Calculated properties

Task: estimate the HSE06 hybrid DFT result for fergusonite LuNbO4.
Answer: lattice constant a 6.982 Å, lattice constant b 10.86 Å, lattice constant c 5.039 Å, density 7.729 g/cm³, mean distance to the nearest neighbour 1.937 Å and β of the conventional cell 131.7 °
Experimentally, LuNbO4 (C2/c) has a = 6.981, b = 10.827, c = 5.041 Å (single crystal, single-crystal X-ray diffraction, on the paper's own axes).

Q: What does HSE12s give for Ba1 Ca3 Cu2 Rh6 in No. 160 (-2.4% uniaxial strain along [0001])?
A: The volume is 17.7 Å³/atom.

Q: What does r2SCAN meta-GGA give for Mo2 N4 Na8 O3 S1 in No. 1 (at 7.5 GPa) (remark: doubtful)?
A: The hole mass (harmonic mean over directions) is 5.752 m_e.

Task: estimate the LAK result for Cl2 Mn1 N3 S1 Se1 in No. 2.
Answer: largest spin moment on one atom 2.607 μB

Task: estimate the GGA-PBEsol result for Fe3 Pd3 Pt2 in No. 115 (+4.5% biaxial strain in the (001) plane, other dimensions held).
Answer: net moment 1.37 μB/atom

Q: What does HSE12s give for La2 S1 Sb2 Sc4 in No. 8 (on the lattice of La2Sc4As2S)?
A: The density of states within about 0.2 eV of the Fermi level is 0.707 states/eV per atom.

Q: What does HSE06 hybrid DFT give for Al1 Ni4 Zn1 Zr2 in No. 164?
A: The lowest optical phonon at the zone centre (negative if imaginary) is 105.9 cm⁻¹.

Task: estimate the GGA-PBEsol result for K2BiRuO6 in Fm-3m (on the lattice of K2NbRuO6).
Answer: elastic constant C44 67.96 GPa, largest spin moment on one atom 1.573 μB, Poisson's ratio (Hill average) 0.278, longitudinal speed of sound in a polycrystal 7.161 km/s, transverse speed of sound in a polycrystal 3.973 km/s and elastic Debye temperature 575.3 K

Q: What does GGA-PBEsol give for Hf1 Rh1 in No. 123 (on the lattice of TiRh)?
A: The calculated band gap is 0.00 eV.
As measured, unstrained Hf1 Rh1 (phase not stated) has a band gap of 0 eV (a metal, no gap).

Q: What does MACE-MPA-0 (machine-learned potential) give for Li3AsS3Te in R3m?
A: The lowest optical phonon at the zone centre (negative if imaginary) is 60.66 cm⁻¹.

Task: estimate the WC result for O4 Ti1 W1 in No. 109 (+2.4% biaxial strain in the (001) plane, other dimensions held).
Answer: calculated band gap 0.00 eV

Q: What does r2SCAN meta-GGA give for SrCoGaO6 in P-31c?
A: The lattice constant a is 5.018 Å, the lattice constant c is 10.72 Å, the density is 4.436 g/cm³ and the mean distance to the nearest neighbour is 1.910 Å.